HSE gives Li3SCl (Pmc21) a calculated bandgap of 4.80 eV. GGA-PBE gives Fe7Mo6 (R-3m, No. 166) a calculated bandgap of 0.00 eV. HSE gives Ba2SiTe4 (P21/m) a calculated bandgap of 1.85 eV. DD-RSH-CAM with spin-orbit coupling predicts that KBiS2 (R-3m) has a calculated bandgap of 1.84 eV. Experimentally, it has a band gap of 1.55 eV (powder, diffuse reflectance). DD-r2SCANH with spin-orbit coupling gives hexagonal Y(OH)3 (P63/m) a calculated bandgap of 7.29 eV. HSE predicts that La3SbSe3 (Cc, No. 9) has a calculated bandgap of 1.27 eV. r2SCAN+rVV10 gives Cu2O4Se (C2/m, No. 12) a calculated bandgap of 0.86 eV. Experimentally, Cu2O4Se (cubic chiral, P213) has a band gap of 2.5 eV (single crystal, 15 K, spectroscopic ellipsometry). HSE gives BeF2 (I-43m, No. 217) a calculated bandgap of 10.40 eV. r2SCAN+rVV10 gives Cr5O12 (Fmm2, No. 42) a calculated bandgap of 0.77 eV. r2SCAN+rVV10 gives FrSbSr (Pnma, No. 62) a calculated bandgap of 1.75 eV. HSE gives CuNaS2Zn (P3m1, No. 156) a calculated bandgap of 1.43 eV. r²SCAN predicts that LiAuGa (P-62m) has a calculated bandgap of 0.00 eV. HSE predicts that GaO6Sr2Ta (R-3, No. 148) has a calculated bandgap of 5.79 eV. r2SCAN+U gives Cr2O3 (Pn-3m, No. 224) a calculated bandgap of 1.96 eV. Measurements on Cr2O3 (R-3c) find a band gap of 3.35 eV. HSE predicts that N3PSi (P21, No. 4) has a calculated bandgap of 5.78 eV. r²SCAN gives AlCs2LuO4 (I-4, No. 82) a calculated bandgap of 4.18 eV.